At the DFT (PBEsol) level, MnAuP (P-62m) shows a magnetic moment of 1.1 μB/atom.
At the DFT (PBEsol) level, ThNi2 (P6/mmm) (on the lattice of ThCu2) shows a magnetic moment of 0.0 μB/atom.
According to DFT (PBEsol), CaCoF4 (Cmmm) has a magnetic moment of 0.5 μB/atom.
At the DFT (PBE) level, YFe3Sn2 (P-62m) shows a magnetic moment of 0.9 μB/atom.
According to r2SCAN meta-GGA, Ba2SrIrO6 (Fm-3m) (-3% uniaxial strain along [001]) (remark: not the ground state) has a magnetic moment of 0.3 μB/atom.
According to SCAN, TiPt6Si6 (P6/mmm) (at 10 GPa) has a magnetic moment of 0.1 μB/atom.
At the PW91 level, bcc Co shows a magnetic moment of 1.7 μB/atom. Experiment gives it a saturation moment per atom of 1.41 μB (bcc).
At the PW91 level, CrZn3As2Cl2 (Cmm2) (+2.25% shear strain between [010] and [001]) shows a magnetic moment of 0.5 μB/atom.
At the DFT (PBE) level, CoPtPdZn (Pmm2) (-1% biaxial strain in the (100) plane) shows a magnetic moment of 0.6 μB/atom.
At the r2SCAN meta-GGA level, CoAgAl2 (P4/mmm) (-2.4% biaxial strain in the (001) plane) shows a magnetic moment of 0.1 μB/atom.
At the DFT (PBEsol) level, Ca2MnFeSi2 (P-4m2) (+2.25% shear strain between [001] and [100]) shows a magnetic moment of 0.5 μB/atom.
At the vdW-DF-C09 level, Bi2RuVO6 (P4/mmm) (at 12 GPa) shows a magnetic moment of 0.1 μB/atom.
According to DFT (PBEsol), LiFeS2 (C2/m) (+1.5% biaxial strain in the (001) plane) has a magnetic moment of 0.0 μB/atom.
According to DFT (PBE), LiMnPO4 (Pnma) (-1.2% biaxial strain in the (001) plane) has a magnetic moment of 0.7 μB/atom.
At the DFT (PBE) level, FeNi2 (Cmmm) (-0.75% biaxial strain in the (100) plane) shows a magnetic moment of 1.3 μB/atom. Experiment gives unstrained FeNi2 (alloy, Fm-3m) a saturation moment per atom of 1.444 μB (2 K, SQUID).
At the LAK level, MnPdTe2 (P-3m1) (-1.5% uniaxial strain along [0001]) shows a magnetic moment of 0.9 μB/atom.
According to r2SCAN meta-GGA, Sr2RuBiO6 (Fm-3m) (remark: not the ground state) has a magnetic moment of 0.3 μB/atom.
According to DFT (PBE), Ti2RuFeO6 (R3) has a magnetic moment of 0.4 μB/atom.
According to DFT (PBE), MoVSeTe3 (P3m1) has a magnetic moment of 0.2 μB/atom.
According to r2SCAN meta-GGA, eskolaite (Cr2O3) (-2% biaxial strain in the (10-10) plane) has a magnetic moment of 0.0 μB/atom.
According to DFT (PBE), Re2FeCu (Pmm2) (-3.6% uniaxial strain along [001], other dimensions held) has a magnetic moment of 0.3 μB/atom.
According to r2SCAN meta-GGA, NbMn (Cmmm) has a magnetic moment of 1.0 μB/atom.
At the DFT (PBE) level, NiCu2Ti (F-43m) (on the lattice of AgCu2Ti) shows a magnetic moment of 0.0 μB/atom.
According to r2SCAN meta-GGA, Rb2MnFeF6 (P4/mmm) has a magnetic moment of 0.0 μB/atom.
At the HSE03 level, CoMgCr4O8 (F-43m) (remark: not the ground state) shows a magnetic moment of 1.1 μB/atom.
According to DFT-LDA, CdMnSeTe (Cm) (+1.5% uniaxial strain along [100]) has a magnetic moment of 0.0 μB/atom.
At the DFT (PBE) level, CuCo2Ni (I4/mmm) shows a magnetic moment of 1.0 μB/atom.
At the revTPSS level, PdNi (R-3m) (+1.5% biaxial strain in the (0001) plane, other dimensions held) shows a magnetic moment of 0.5 μB/atom.
According to optB86b-vdW, RuFeAl2 (P4/mmm) (at 4 GPa) (remark: doubtful) has a magnetic moment of 0.2 μB/atom.
At the DFT (PBE) level, CuRh2O4 (Fd-3m) shows a magnetic moment of 0.0 μB/atom.
According to DFT (PBE), CuGaCr4S8 (F-43m) (+1% uniaxial strain along [111]) has a magnetic moment of 0.8 μB/atom.
According to PBE+U, Rb2CoC2O6 (Fdd2) has a magnetic moment of 0.0 μB/atom.